DFT results

* Gd4Bi3 (I-43d), (211) surface: r2SCAN r2SCAN molecular adsorption energy of H2 -0.23 eV
* wurtzite-stannite Cu2MgSiS4: HSEsol magnetic moment 0.00 μ_B/atom
* Cd3BeSe4 (P-43m): G0W0@r2SCAN (with r2SCAN's spin-orbit coupling added) calculated direct QP gap (G₀W₀+SOC) 2.27 eV, calculated Eg,dir − Eg (G0W0+SOC) 0.00 eV
* Zr4O (R-3), (10-10) surface: r2SCAN+rVV10 E_vac − EF 3.15 eV
* double perovskite Sr2CoTeO6: r2SCAN+U site magnetic moment (max.) 2.61 μB, net magnetization 0.00 T, energetic preference for ferromagnetism over the lowest-lying alternative ordering -13 meV per magnetic atom [observed: ordered moment = 2.15 μB (for Co, 2.9 K, neutron powder diffraction)]
* Yb3Al5O12 (Ia-3d): HSE06 (remark: the magnetic order is undecided) magnetic moment 0.00 μ_B/atom
* CaWN3 (C2/m): r2SCAN shallow-donor binding energy in the hydrogenic effective-mass approximation 89.4 meV, donor Bohr radius 4.71 Å, ε_static (point-charge screening) 16.7
* NbWB (Cmcm): r2SCAN magnetic moment 0.00 μ_B/atom
* Sr5Tl3 (I4/mcm): PBEsol average volume per atom 37.8 Å³/atom
* HoIn15Sb16 (Cm), no spin: r2SCAN+rVV10 average volume per atom 34.7 Å³/atom
* HoSbTe3(11-20) surface (R3m): the study of adsorption in HSE06+D4 (starting from r2SCAN+rVV10's structures) adsorption energy E_ads of CO calculated using HSE06 with the D4 dispersion correction -0.73 eV
* Hf4Co2Cd5 (P2/m): r2SCAN ΔEf -0.14 eV atom⁻¹
* MgMnTi(PO4)3 (Cc): r2SCAN+U K0 133 GPa
* MgHf2N3 (P-3m1): r2SCAN ΔEf -1.74 eV atom⁻¹
* clinoenstatite (MgSiO3) (P21/c): r2SCAN+U, scaled to measurement Mn²⁺ emission energy (r2SCAN+U) 1.83 eV
* Ag2GeSeS2 (Cmc21): r2SCAN+rVV10 modulus of rigidity (G) 12 GPa, Young's modulus 33 GPa